## Al3 Cu1 Ni1 [P3m1, No. 156], Pd_{Ni} center (site 3 of 3), 1-in-9 replacement
r²SCAN results
substitutional energy: -0.22 eV

## Al1 N2 Sc1 (110) surface [P4/mmm, No. 123], 8.6 Å slab
HSEsol results
ionization potential (IP): 4.31 eV

## rock-salt PbTe [Fm-3m]
GGA-PBEsol results
cell volume per atom: 33.4 A^3/atom
measured: volume = 33.73 Å³/atom (diffraction)

## Al3 As3 In1 P1 [Amm2, No. 38]
GGA-PBEsol results
a: 4.055 Å
b: 8.086 Å
lattice parameter c: 11.44 Å

## scotlandite (PbSO3), (010) slab, 8.0 Å slab
GGA-PBEsol results
calculated electronic band gap: 2.52 eV

## Si1 Ti1 (100) surface [Cmmm, No. 65], 7.3 Å slab
LDA results
remark: doubtful: it includes the strain energy of another functional's geometry
surface energy σ: 2.00 J m-2

## As1 Bi2 Cl3 Pb2 Sr2 [Cm, No. 8]
PET-MAD-S 1.6 (machine-learned potential) results
heat of formation: -1.24 eV/atom

## Si4 Ti1 V1 (110) surface [F222, No. 22], 8.1 Å slab
GGA-PBE results
nearest-neighbor distance averaged over all atoms: 2.471 Å
film thickness t from the outermost nuclear positions: 7.104 Å
smallest interatomic separation: 2.418 Å

## Se4 V1 W1 [P-6m2, No. 187], neutral v_{Se} center (next to 3 W), 24 atoms per supercell, pure elements as reference
PBE+D3(BJ) results
E_f: 3.23 eV

## Mo4 S1 Se7 [P3m1, No. 156], neutral Se_{Mo} center (site 4 of 4), 36 atoms/cell
LDA results
remark: doubtful
total magnetic moment per cell: 0.132 μ_B
maximum atom-resolved spin moment: 0.035 μ_B

## Al3 As5 In3 P1 [P3m1, No. 156], neutral V_{In} center (site 1 of 3), 36 atoms/cell
GGA-PBEsol results
remark: doubtful: the moment doesn't fit the electron count, so bands are partly filled on this k-mesh
total magnetic moment per cell: 2.176 μ_B
maximum atom-resolved spin moment: 0.276 μ_B

## Al1 Sb2 Sc1 [R3m, No. 160], Mg_{Sc} center, 1-in-7 replacement
GGA-PBEsol results
remark: doubtful
total magnetic moment per cell: 0.006 μ_B
maximum atom-resolved spin moment: 0.001 μ_B